Computed values

DFT (r2SCAN) predicts that Co2 H6 Li1 Nb1 (Fm-3m, no. 225) has a theoretical energy band gap of 0.00 eV.

hybrid DFT (HSE06) predicts that NaAl(CO3)(OH)2 (Imma) has a theoretical energy band gap of 7.06 eV.

DD-r²SCANH with spin-orbit coupling gives Ag1 F4 Lu1 (P3, no. 143) a theoretical energy band gap of 6.61 eV.

DFT (r2SCAN) gives O2 Ta1 (P2_1/c, no. 14) a theoretical energy band gap of 0.28 eV. When O2 Ta1 (P42/mnm) is measured, the band gap is 0.3 eV (film, spectroscopic ellipsometry).

DD-r²SCANH with spin-orbit coupling predicts that Ba2 Cu2 Se5 Th1 (C2/m, no. 12) has a theoretical energy band gap of 1.68 eV.

DFT (r2SCAN) gives B2 PdBe (Pm-3m, no. 221) a theoretical energy band gap of 0.00 eV.

r²SCANh predicts that B1 Cu1 S2 (C222, no. 21) has a theoretical energy band gap of 2.51 eV. As measured, B1 Cu1 S2 (I-42d) has a band gap of 3.61 eV (powder, UV-Vis diffuse reflectance).

DFT (r2SCAN) predicts that La2ZnGe (Amm2) has a theoretical energy band gap of 0.00 eV.

r²SCAN+U predicts that Li3 Ni2 O6 Ru1 (C2, no. 5) has a theoretical energy band gap of 1.29 eV.

hybrid DFT (HSE06) gives Ca3 Mg3 Sb4 (P6_3mc, no. 186) a theoretical energy band gap of 0.98 eV.

hybrid DFT (HSE06) predicts that Ba1 Bi2 O6 (P-31m, no. 162) has a theoretical energy band gap of 2.61 eV. In the lab, it shows an optical gap of 1.93 eV (diffuse reflectance).

r²SCAN+U predicts that Mn3TiO6 (P1) has a theoretical energy band gap of 0.59 eV.

hybrid DFT (HSE06) gives Au1 K1 Se2 Tl4 (I4/mcm, no. 140) a theoretical energy band gap of 0.13 eV.

r²SCANh gives BeScGaS4 (Pnma) a theoretical energy band gap of 2.43 eV.

hybrid DFT (HSE06) predicts that F8 Ge1 Hf1 (C2/c, no. 15) has a theoretical energy band gap of 7.97 eV.

HSEsol predicts that Cu1 P3 Rb2 S9 (P-1, no. 2) has a theoretical energy band gap of 3.21 eV.

DFT (r2SCAN) gives Gd2 Mo1 Ru3 (P6_3/mmc, no. 194) a theoretical energy band gap of 0.00 eV.

DD-r²SCANH with spin-orbit coupling gives K2PtTe2 (Immm) a theoretical energy band gap of 1.75 eV.

hybrid DFT (HSE06) gives Cs2 Hg3 Sn2 (I2_13, no. 199) a theoretical energy band gap of 0.34 eV.

r²SCAN+U gives Cr1 Cu3 F12 (R-3, no. 148) a theoretical energy band gap of 0.54 eV.

hybrid DFT (HSE06) predicts that KCaSb (F-43m) has a theoretical energy band gap of 2.19 eV.

hybrid DFT (HSE06) predicts that B1 Na1 Se2 (C2/m, no. 12) has a theoretical energy band gap of 3.21 eV.

hybrid DFT (HSE06) gives Lu1 O4 Sb1 (C2/c, no. 15) a theoretical energy band gap of 3.95 eV.

DFT (r2SCAN) gives B2 Ge1 Mo5 (I4/mcm, no. 140) a theoretical energy band gap of 0.00 eV.

r²SCAN+U predicts that Cs2 Ni1 O3 (Cmcm, no. 63) has a theoretical energy band gap of 0.52 eV.

hybrid DFT (HSE06) predicts that Ac1 Li6 Sb3 (R-3m, no. 166) has a theoretical energy band gap of 0.66 eV.

hybrid DFT (HSE06) gives Hg3BeTe2Cl4 (P3m1) a theoretical energy band gap of 3.93 eV.

DFT (PBE) gives As1 Li1 Pd1 (P6_3/mmc, no. 194) a theoretical energy band gap of 0.00 eV.

hybrid DFT (HSE06) gives Li1 Nb1 O6 Sc2 (Pmn2_1, no. 31) a theoretical energy band gap of 5.00 eV.

hybrid DFT (HSE06) gives Al1 Mn2 Na1 O6 (Cmcm, no. 63) a theoretical energy band gap of 4.20 eV.

hybrid DFT (HSE06) gives Bi1 F6 K2 Tl1 (P2_1, no. 4) a theoretical energy band gap of 5.23 eV.

hybrid DFT (HSE06) gives Ge1 Li1 O5 Ta1 (C2/c, no. 15) a theoretical energy band gap of 5.50 eV.